Task: estimate the DFT-r2SCAN result for Sn5TiO3 (space group P21).
Answer: bulk modulus B0 46 GPa

Task: estimate the r²SCAN+rVV10 result for AlInSb2 (space group I-42d).
Answer: bulk modulus B0 52 GPa

Task: estimate the r²SCAN+rVV10 result for B8AsP (space group R3m).
Answer: bulk modulus B0 185 GPa

Task: estimate the r²SCAN+U result for TiCuGd2O6 (space group P21/m).
Answer: bulk modulus B0 178 GPa

Task: estimate the DFT-r2SCAN result for boron monosulfide (space group C2/m).
Answer: bulk modulus B0 68 GPa
When BS (rhombohedral r-BS, R-3m) is measured, the bulk modulus is 42.2 GPa (powder, 300 K, synchrotron X-ray diffraction in diamond anvil cell).

Q: What does DFT-PBEsol give for W3B4 (space group Cmmm)?
A: The bulk modulus B0 is 318 GPa.

Q: What does DFT-PBEsol give for Mg6B2N (space group P-6m2)?
A: The bulk modulus B0 is 66 GPa.

Task: estimate the DFT-r2SCAN result for TiSc3N4 (space group Cmmm).
Answer: bulk modulus B0 234 GPa

Task: estimate the DFT-r2SCAN result for calcium metaborate (space group C2/c).
Answer: bulk modulus B0 85 GPa

Q: What does DFT-r2SCAN give for Mn2Pb7Si6O21 (space group P-1)?
A: The bulk modulus B0 is 52 GPa.

Task: estimate the DFT-r2SCAN result for Al2GaTi (space group I4/mmm).
Answer: bulk modulus B0 115 GPa

Task: estimate the r²SCAN+rVV10 result for AuNaKSb (space group Pmmn).
Answer: bulk modulus B0 25 GPa

Q: What does DFT-r2SCAN give for calcium pyrotantalate (space group Imma)?
A: The bulk modulus B0 is 157 GPa.

Q: What does r²SCAN+rVV10 give for TlSb3S5 (space group P21/c)?
A: The bulk modulus B0 is 24 GPa.

Q: What does r²SCAN+U give for TiMnO4 (space group Pmc21)?
A: The bulk modulus B0 is 134 GPa.

Q: What does DFT-r2SCAN give for In4Ge(PF6)4BrF (space group P1)?
A: The bulk modulus B0 is 10 GPa.